DFT results

| crystal | space group | system | measured | method | remark | result |
|---|---|---|---|---|---|---|
| 15R-ZnS | R3m | at 3 GPa | ZnS (F-43m) at ambient pressure: band gap 3.7 eV (295 K, optical transmission) | HSE06 | - | theoretical band gap 3.67 eV |
| Ge5SiP6 | Cm | - | - | PBE+D3(BJ) | doubtful: the gap is so narrow that the bands may be inverted | CBM effective mass 0.28 m_e |
| InScN2 | R-3m | (10-10)-plane biaxial strain: +2% | - | PBEsol | - | theoretical minimum direct energy gap 2.176 eV |
| Y2La4O9 | C2/m | (001)-plane biaxial strain: -2.25% | - | r2SCAN | - | average volume per atom 14.9 Å³ per atom |
| AlGa2N3 | Cm | +1.5% [100] uniaxial strain | - | PBE | - | average volume per atom 11.6 Å³ per atom |
| Ga4PAs3 | Pc | (010)-plane biaxial strain: +3% | Ga4PAs3 (alloy, F-43m): band gap 1.72 eV (film, photoluminescence) | PBEsol | - | theoretical band gap 0.16 eV |
| Al2Sc5N7 | C2/m | (001)-plane biaxial strain: -1.5% | - | PET-OMat-S (machine-learned potential) | - | average volume per atom 10.5 Å³ per atom |
| Ga3B3N5As | P3m1 | - | - | r2SCAN+D4 | - | theoretical band gap 0.00 eV |
| MgAgBO3 | P6_3/mmc | - | - | PBEsol | - | CBM effective mass 0.33 m_e |
| ZrTe2 | P-3m1 | - | - | PBE+D3(BJ) | - | lowest zone-center optical phonon frequency (negative if imaginary) 100.9 cm⁻¹ |
| ZrSiC2 | P3m1 | - | - | PBEsol | - | a-axis length 3.316 Å; lattice constant c 11.05 Å; density 4.520 g/cm^3; average nearest-neighbor distance ⟨d_NN⟩ 1.980 Å |
| rhombohedral perovskite AlBiO3 | - | +2% (0001) biaxial strain, out-of-plane dimension fixed | - | PBE0@PBE | - | theoretical minimum direct energy gap 5.064 eV |